First-principles data

compound, space group, system, functional, remark, result, lab value
Mg2HgGe, Fm-3m, -, DFT (PBEsol), without LO-TO splitting, top zone-centre optical mode 199 cm-1, -
CsScCdI₆, "P312, #149", -, HSE06 hybrid DFT, -, computed bandgap energy 3.17 eV, -
NaAcSbH, "P6̄m2, #187", "+2% uniaxial strain along [0001], other dimensions held", DFT (PBEsol), -, computed direct band gap 0.779 eV, -
BeCd₆SeTe₆, "R3m, #160", -, PET-OMat-S+D3(BJ) (machine-learned potential), -, formation energy -0.29 eV per atom, -
Al4P3Bi, R3m, -, r²SCAN-L, -, mean atomic volume 22.8 Å3/atom, -
Ru7Al, P-6m2, -, HSE06 hybrid DFT, -, electronic density of states near the Fermi level (within about 0.2 eV) 0.594 states/eV per atom, -
indium(II) telluride (InTe), "P3̄m1, #164", -, HSE06+D3, -, minimum optical phonon frequency ω_min at the Γ point (imaginary modes negative) 32.70 cm-1, -
SrZn2Ga3, P6/mmm, -, r2SCAN meta-GGA, -, basal-plane resistivity due to electron-phonon scattering at 300 K 14.71 uOhm cm; c-axis electron-phonon resistivity at 300 K 12.73 uOhm cm; electron-phonon coupling parameter 0.691; 300 K electron mean free path 8.015 nm, -
Hg₃WN₄, "I4̄2m, #121", -, r2SCAN meta-GGA, -, minimum optical phonon frequency ω_min at the Γ point (imaginary modes negative) -27.73 cm-1, -
lead monotelluride (PbTe), "P6₃/mmc, #194", -, PET-OMAD-S (machine-learned potential), -, minimum optical phonon frequency ω_min at the Γ point (imaginary modes negative) 40.12 cm-1, -
CaCuPN, "P4/nmm, #129", -, MACE-MPA-0 (machine-learned potential), -, minimum optical phonon frequency ω_min at the Γ point (imaginary modes negative) 105.7 cm-1, -
Hg₅S₂SeTe₂, "R3m, #160", -, PET-OMat-S (machine-learned potential), without LO-TO splitting, top zone-centre optical mode 248 cm-1, -
CsLuO₂, "R3̄m, #166", -, DFT (PBEsol), -, electron effective mass m* 0.43 mₑ, -
TiNbC₂, "Pmm2, #25", -, DFT (PBEsol), -, formation energy -0.18 eV per atom, -
In₅AlP₅As, "P3m1, #156", -, DFT (PBEsol), -, minimum optical phonon frequency ω_min at the Γ point (imaginary modes negative) 32.85 cm-1; mean κ_lat (T = 300 K) 21.07 W/mK; lattice thermal conductivity κ⊥ (normal to c) at 300 K 24.46 W/mK; orientation-averaged phonon thermal conductivity at 300 K for isotopically pure material 21.14 W/mK, -
Ba₆SnGeO₂, "Fm3̄m, #225", -, DFT (PBEsol), -, incompressibility 42 GPa, -
Cd6S3Se2Te, P3m1, -, MACE-MPA-0 (machine-learned potential), without LO-TO splitting, top zone-centre optical mode 262 cm-1, -
TiRhAs, "F4̄3m, #216", -, PBEsol+DMFT, -, computed bandgap energy 0.83 eV, -
C₆N₆O₃, "P6₃/m, #176", -, MACE-MPA-0+D3(BJ) (machine-learned potential), -, VRH shear modulus G 5.71 GPa; polycrystalline Young's modulus (Hill) 15.27 GPa; elastic stiffness coefficient c11 26.86 GPa; elastic stiffness coefficient c12 6.99 GPa; elastic stiffness coefficient c13 11.82 GPa; elastic stiffness coefficient c33 25.88 GPa, -
MoNb₅N₆, "P6̄2m, #189", -, PET-OMat-S (machine-learned potential), -, incompressibility 329 GPa, -
hexagonal barium dibromide, "P6̄2m, #189", -1.5% uniaxial strain along [1-100], DFT-LDA, -, mean atomic volume 31.3 Å3/atom, unstrained BaBr2 (Pnma): volume = 33.90 Å³/atom (diffraction)
Sr2Ca2Mg2AsP3, Cm, -, HSE06 hybrid DFT, -, minimum optical phonon frequency ω_min at the Γ point (imaginary modes negative) 84.36 cm-1, -
SnHfO₃, "R3m, #160", "-4.5% biaxial strain in the (0001) plane, other dimensions held", r2SCAN meta-GGA, without LO-TO splitting, top zone-centre optical mode 723 cm-1, -
K₂Na₂MgZn₃P₄, "Fmm2, #42", +3% uniaxial strain along [100], HSE06 hybrid DFT, -, minimum optical phonon frequency ω_min at the Γ point (imaginary modes negative) 90.98 cm-1, -
CsRbSbF₅, "Amm2, #38", -, DFT (PBEsol), -, minimum optical phonon frequency ω_min at the Γ point (imaginary modes negative) 23.82 cm-1; average ε∞ 2.466; direction-averaged n(0) 1.570, -
V₄WCr, "P4/mmm, #123", -, HSE06 hybrid DFT, -, formation energy 0.13 eV per atom, -
BaSrNF, R3m, -, DFT (PBEsol), -, computed direct band gap 1.933 eV, -
VNb₆In, "Pm3̄, #200", -, MS2, -, computed bandgap energy 0.00 eV, -
titanium (Ti), "P6/mmm, #191", -, DFT-LDA, without LO-TO splitting, top zone-centre optical mode 220 cm-1, -
La₂AuGe, "Amm2, #38", -, HISS, -, computed bandgap energy 0.00 eV, -
Na₂SiSeO₆, "R3, #146", -, HSE06 hybrid DFT, -, computed direct band gap 5.114 eV, -
Mg₃Sc₄Ta, "P4/mmm, #123", -, MS-B86bl, -, electronic density of states near the Fermi level (within about 0.2 eV) 1.021 states/eV per atom, -